Calculated properties

HSE06+D3 run on rhombohedral S [R-3] finished: atomic volume = 26.0 Å3/atom [experiment: volume 24.10 Å³/atom (diffraction)]
DFT (PBEsol) run on orthorhombic C4GeS2SiTi8 [#44] finished: atomic volume = 12.5 Å3/atom
DFT (PBEsol) run on Cu4Ag2Al9 [C2/m] finished: theoretical Eg = 0.00 eV
MS1 run on hexagonal MoP [#187], (11-20) in-plane biaxial strain of -2% finished: atomic volume = 14.0 Å3/atom [experiment: unstrained MoP (P-6m2): volume 14.35 Å³/atom (diffraction)]
rVV10 run on trigonal GeMn2Rh3 [#164], at 3 GPa finished: D(E) averaged from about 0.2 eV below to about 0.2 eV above EF = 0.300 states/eV per atom, DOS spin polarization near EF = 70.32 %, maximum atom-resolved spin moment = 3.657 μ_B, magnetocrystalline anisotropy energy (positive for an easy axis) = 0.025 meV atom⁻¹, MAE density (easy axis if positive) = 0.280 MJ/m³, orbital magnetic moment μL of the most magnetic species = 0.026 μ_B
CHGNet 0.3.0 (machine-learned potential) run on tetragonal InLa2Ni4Si3 [#115], -4.5% uniaxial deformation along [100] finished: strain-induced change in total energy = 5.008 meV atom⁻¹, uniaxial normal stress (compression negative) = -2.143 GPa
DFT (r2SCAN) run on double perovskite AlO6Sr2Ta [#225] finished: unit cell dimension a = 7.794 angstrom, crystal density = 6.721 g/cm3, mean NN distance = 2.089 angstrom, shortest Al–X distance (X in the first shell) = 1.913 angstrom, longest Al–X distance (X = first-shell neighbor) = 1.913 angstrom [experiment: a = 7.795 Å (polycrystal)]
SevenNet-0 (machine-learned potential) run on FeCoPd4Ni5 [Cm], -1.5% biaxial strain in the (001) plane finished: atomic volume = 12.6 Å3/atom
vdW-DF-C09 run on hexagonal AsBa [#194] finished: Debye temperature from elastic wave velocities = 193.4 K
DFT (r2SCAN) run on BeMgHgSe3 [Cm] finished: atomic volume = 23.8 Å3/atom
vdW-DF2 run on RbCdInI4Br2 [C2], -0.75% biaxial strain in the (001) plane (remark: doubtful: it relaxed to a cell whose proportions differ from the given one's by over 8%) finished: atomic volume = 44.5 Å3/atom
DFT (PBEsol) run on ScZn3AlO6 [R3m], at 1.5 GPa finished: average electron effective mass = 0.33 m_e
MACE-MPA-0 (machine-learned potential) run on orthorhombic NiRu3 [#25] finished: bulk elastic modulus = 297 GPa
LDA (VWN) run on tetragonal AgIr8 [#139] finished: theoretical Eg = 0.00 eV
SevenNet-l3i5 (machine-learned potential) run on rhombohedral Sb2V3W3 [#155] finished: shear modulus (VRH average) = 52.05 GPa, isotropic Young's modulus in the Voigt–Reuss–Hill (VRH) scheme = 144.3 GPa, C11 = 287.6 GPa, C12 = 176.0 GPa, C13 = 181.7 GPa, C33 = 251.5 GPa
DFT (PBEsol) run on orthorhombic Ag2In3SnZr2 [#69] finished: theoretical Eg = 0.00 eV
DFT (r2SCAN) run on rhombohedral BaCl6Ni [#166], at 4 GPa finished: onset energy of strong light absorption (abs. coeff. 10/μm) = 0.902 eV, n at 589 nm = 1.625, extinction coefficient κ (λ = 589 nm) = 1.428, n at 193 nm = 1.923, extinction coefficient κ (λ = 193 nm) = 0.034
DFT (PBEsol) run on orthorhombic Al5Ni6Si [#65] (remark: without LO-TO splitting) finished: ω_max(Γ) = 374 cm^-1
rSCAN run on chalcopyrite AgGaSe2 [#122], +3.38% shear deformation between [001] and [110] finished: theoretical Eg = 0.77 eV [experiment: unstrained AgGaSe2 (I-42d): band gap 1.7 eV (optical absorption edge)]
MACE-MPA-0+D3(BJ) (machine-learned potential) run on rhombohedral Cu3NbSeTe3 [#160] finished: shear modulus (VRH average) = 23.29 GPa, isotropic Young's modulus in the Voigt–Reuss–Hill (VRH) scheme = 56.71 GPa, C11 = 70.29 GPa, C12 = 21.37 GPa, C13 = 15.40 GPa, C33 = 58.03 GPa
HSE06+D3 run on trigonal Hf4S9SeSn [#156], at 8 GPa finished: atomic volume = 19.5 Å3/atom
DFT (r2SCAN) run on BaPtGe2 [R-3m] finished: D(E) averaged from about 0.2 eV below to about 0.2 eV above EF = 0.349 states/eV per atom, average vF = 6.351 10⁵ m/s
DFT (r2SCAN) run on tetragonal BaHS2V [#123] finished: formation enthalpy = -1.34 eV atom⁻¹
r2SCAN-L run on A15 IrTi3, +1.5% uniaxial deformation along [110] (remark: doubtful: the cells may differ in a second way, such as a distortion that only some of them made, so their differences needn't come from the stated change) finished: D(E) averaged from about 0.2 eV below to about 0.2 eV above EF = 1.258 states/eV per atom
LAK run on monoclinic Hg5S3Se2SnTe [#8] finished: theoretical Eg = 0.00 eV
PET-OMat-S (machine-learned potential) run on trigonal AsIn6P3Sb2 [#156], +1% uniaxial deformation along [0001] finished: atomic volume = 30.4 Å3/atom
TM run on tetragonal Mg2O4Si [#139] finished: theoretical Eg = 3.74 eV [experiment: Mg2O4Si (forsterite, Pnma): band gap 8.8 eV (298 K, approximate value)]
hybrid DFT (HSE06) run on triclinic Br2CuFeI2 [#1], (010) in-plane biaxial strain of +2% finished: atomic volume = 38.0 Å3/atom
HSE06+D3 run on monoclinic F6NS2Sb [#12], at 2 GPa (remark: doubtful: two programs disagree under rev-vdW-DF2) finished: b lattice parameter = 6.374 angstrom, shortest N–X distance (X in the first shell) = 1.471 angstrom, longest N–X distance (X = first-shell neighbor) = 1.471 angstrom [experiment: F6NS2Sb (C2/m): a = 9.74, b = 6.644, c = 5.334 Å (single crystal, 183.2 K, single-crystal X-ray diffraction, on the paper's own axes)]
GW (G0W0 from HSE06) run on tetragonal O6Pb2SnZr [#123] finished: theoretical Eg = 3.37 eV
HSEsol run on tetragonal Hg4S2SeTe [#121] finished: theoretical Eg = 0.00 eV
PBEsol+SOC run on tetragonal Ta5V4W [#123] finished: D(E) averaged from about 0.2 eV below to about 0.2 eV above EF = 1.515 states/eV per atom